Computed values

Crystal & Space group & System & Functional & Remark & Result & measured \\
\hline
ordered GeS₁.₅Se₀.₅ & Pm, No. 6 & - & r²SCAN+D3(BJ) & - & density ρ 4.336 g/cc; average nearest-neighbor distance ⟨d_NN⟩ 2.422 Å; a 5.943 Å; cell length b 3.455 Å; cell parameter along the c axis 5.974 Å; β angle of the conventional unit cell 90.00 degrees & - \\
Al4 Co5 Sn1 & P4/mmm, No. 123 & - & DFT-PBEsol & - & density ρ 7.245 g/cc; average nearest-neighbor distance ⟨d_NN⟩ 2.477 Å; a 2.841 Å; cell parameter along the c axis 14.80 Å; mean bond length between the Sn site and its 8 nearest neighbours 2.655 Å & - \\
Al3 Ir2 Ru1 Sc3 & P-62m, No. 189 & - & DFT-r2SCAN & - & density ρ 7.743 g/cc; average nearest-neighbor distance ⟨d_NN⟩ 2.664 Å; a 7.330 Å; cell parameter along the c axis 3.232 Å; mean bond length between the Al site and its 12 nearest neighbours 2.914 Å & - \\
Al5 As1 N3 P1 & R3m, No. 160 & - & DFT-r2SCAN & - & density ρ 3.304 g/cc; average nearest-neighbor distance ⟨d_NN⟩ 2.022 Å; a 3.384 Å; cell parameter along the c axis 43.00 Å; average first-shell bond length around the Al site 2.072 Å & - \\
Ba1 Rh1 Si1 & P2₁3, No. 198 & -1% biaxial strain in the (110) plane & DFT-r2SCAN & - & density ρ 6.131 g/cc; average nearest-neighbor distance ⟨d_NN⟩ 2.567 Å; shortest Si nearest-neighbour distance 2.362 Å; maximum first-shell Si–neighbour separation r_max 2.380 Å; out-of-plane strain normal to (110) 1.275 % & - \\
As1 Ba1 F1 Mg1 & P4/nmm, No. 129 & - & DFT-r2SCAN & - & density ρ 4.584 g/cc; average nearest-neighbor distance ⟨d_NN⟩ 2.664 Å; a 4.393 Å; mean bond length between the Mg site and its 8 nearest neighbours 2.892 Å & a = 4.386, c = 9.592 Å (LaOAgS-type (1111) tetragonal, 293 K, powder XRD) \\
Ag1 Zn5 & I4/mcm, No. 140 & - & DFT-r2SCAN & - & density ρ 7.428 g/cc; average nearest-neighbor distance ⟨d_NN⟩ 2.572 Å; a 6.219 Å; cell parameter along the c axis 10.05 Å; average first-shell bond length around the Zn site 2.757 Å & - \\
Al2 Se5 Sr2 & Ima2, No. 46 & - & DFT-r2SCAN & - & density ρ 4.342 g/cc; average nearest-neighbor distance ⟨d_NN⟩ 2.574 Å; a 18.08 Å; cell length b 7.530 Å; cell parameter along the c axis 7.013 Å; average first-shell bond length around the Al site 2.532 Å & - \\
In1 N3 Sb1 Sc3 & P3m1, No. 156 & - & rev-vdW-DF2 & - & density ρ 4.539 g/cc; average nearest-neighbor distance ⟨d_NN⟩ 2.338 Å; a 3.603 Å; cell parameter along the c axis 13.45 Å; average first-shell bond length around the Sc site 2.097 Å & - \\
Co1 Fe1 Ta1 Ti1 & F-43m, No. 216 & -1% biaxial strain in the (001) plane & DFT-PBEsol & - & density ρ 10.85 g/cc; average nearest-neighbor distance ⟨d_NN⟩ 2.576 Å; shortest Ti nearest-neighbour distance 2.576 Å; maximum first-shell Ti–neighbour separation r_max 2.576 Å; out-of-plane strain normal to (001) 1.036 % & - \\
Al1 Pd6 Sb1 & Cmmm, No. 65 & - & DFT-r2SCAN & - & density ρ 10.65 g/cc; average nearest-neighbor distance ⟨d_NN⟩ 2.754 Å; a 5.581 Å; cell length b 16.72 Å; cell parameter along the c axis 7.891 Å & - \\
P1 S6 Sb1 Sn1 & R3, No. 146 & - & DFT-r2SCAN & - & density ρ 3.923 g/cc; average nearest-neighbor distance ⟨d_NN⟩ 2.340 Å; a 6.286 Å; cell parameter along the c axis 17.21 Å; mean bond length between the Sb site and its 6 nearest neighbours 2.742 Å & - \\
Ni2 Pd4 Ta1 V1 & C222, No. 21 & - & DFT-r2SCAN & - & density ρ 11.66 g/cc; average nearest-neighbor distance ⟨d_NN⟩ 2.653 Å; a 5.339 Å; cell length b 7.738 Å; cell parameter along the c axis 5.340 Å; mean bond length between the Pd site and its 12 nearest neighbours 2.692 Å & - \\
Ba2 Mg1 O6 U1 & Fm-3m, No. 225 & - & DFT-PBEsol & - & density ρ 7.238 g/cc; average nearest-neighbor distance ⟨d_NN⟩ 2.251 Å; a 8.344 Å; mean bond length between the Mg site and its 6 nearest neighbours 2.098 Å & a = 8.379 Å \\
Co2 Mg1 Mn1 & R-3m, No. 166 & - & DFT-PBEsol & doubtful & density ρ 6.915 g/cc; average nearest-neighbor distance ⟨d_NN⟩ 2.470 Å; a 4.059 Å; cell parameter along the c axis 9.952 Å; mean bond length between the Co site and its 8 nearest neighbours 2.486 Å & - \\
Nb1 Se8 Zr3 & P-6m2, No. 187 & - & r²SCAN+D3(BJ) & - & density ρ 5.692 g/cc; average nearest-neighbor distance ⟨d_NN⟩ 2.679 Å; a 3.634 Å; cell parameter along the c axis 25.47 Å; mean bond length between the Zr site and its 6 nearest neighbours 2.693 Å & - \\
N1 Sc1 Ti2 & P6₃/mmc, No. 194 & - & DFT-PBEsol & - & density ρ 4.389 g/cc; average nearest-neighbor distance ⟨d_NN⟩ 2.318 Å; a 3.019 Å; cell parameter along the c axis 14.84 Å; mean bond length between the Ti site and its 3 nearest neighbours 2.084 Å & - \\
Li2MgZnF6 & P4/mmm & - & r²SCAN+D3(BJ) & - & density ρ 3.050 g/cc; average nearest-neighbor distance ⟨d_NN⟩ 2.090 Å; a 3.896 Å; cell parameter along the c axis 7.803 Å; mean bond length between the Zn site and its 4 nearest neighbours 1.948 Å & - \\
BePbPSb & Cc & - & DFT-r2SCAN & - & density ρ 6.183 g/cc; average nearest-neighbor distance ⟨d_NN⟩ 2.371 Å; a 8.263 Å; cell length b 8.272 Å; cell parameter along the c axis 7.069 Å; β angle of the conventional unit cell 124.9 degrees & - \\
As7 B3 Ga4 & R3, No. 146 & - & DFT-r2SCAN & - & density ρ 5.373 g/cc; average nearest-neighbor distance ⟨d_NN⟩ 2.191 Å; a 9.885 Å; cell parameter along the c axis 9.158 Å; mean bond length between the B site and its 4 nearest neighbours 2.136 Å & - \\
Hf5 Ir4 Mo1 & P4/mmm, No. 123 & - & DFT-r2SCAN & - & density ρ 16.65 g/cc; average nearest-neighbor distance ⟨d_NN⟩ 2.807 Å; a 3.328 Å; cell parameter along the c axis 15.82 Å; mean bond length between the Ir site and its 8 nearest neighbours 2.837 Å & - \\
Li7 Nb1 & Fm-3m, No. 225 & - & DFT-r2SCAN & - & density ρ 1.569 g/cc; average nearest-neighbor distance ⟨d_NN⟩ 2.980 Å; a 8.430 Å; mean bond length between the Li site and its 12 nearest neighbours 2.980 Å & - \\
Al1 Co1 Nb1 Ni1 & P4/nmm, No. 129 & - & DFT-PBEsol & - & density ρ 7.651 g/cc; average nearest-neighbor distance ⟨d_NN⟩ 2.546 Å & - \\
Re4Fe2PdNi3 & P4mm & - & DFT-PBEsol & - & density ρ 15.03 g/cc; average nearest-neighbor distance ⟨d_NN⟩ 2.533 Å; a 3.064 Å; cell parameter along the c axis 13.40 Å; mean bond length between the Pd site and its 14 nearest neighbours 2.736 Å & - \\